Computed values

[r2SCAN+rVV10] trigonal BaMg₂N₂ (#164): cell volume per atom = 15.6 Å3/atom
[r2SCAN+rVV10] monoclinic Cs₃BAs₂ (#15): cell volume per atom = 38.3 Å3/atom
[r2SCAN+rVV10] rhombohedral GeAs₂S₆ (#146): cell volume per atom = 22.7 Å3/atom
[r2SCAN+rVV10] tetragonal AgCuHgSnTe₄ (#82): cell volume per atom = 31.4 Å3/atom
[r2SCAN+U] orthorhombic manganese uranate (MnUO₄) (#74): cell volume per atom = 13.0 Å3/atom [experiment: volume 13.06 Å³/atom (diffraction)]
[r2SCAN] La2Ni2Ge (Immm): cell volume per atom = 20.2 Å3/atom
[r2SCAN+rVV10] cubic rubidium hexachlorostannate (Rb₂SnCl₆) (#225): cell volume per atom = 27.9 Å3/atom [experiment: volume 28.94 Å³/atom (diffraction)]
[r2SCAN] Ti2Cu2Be15 (R-3m): cell volume per atom = 9.2 Å3/atom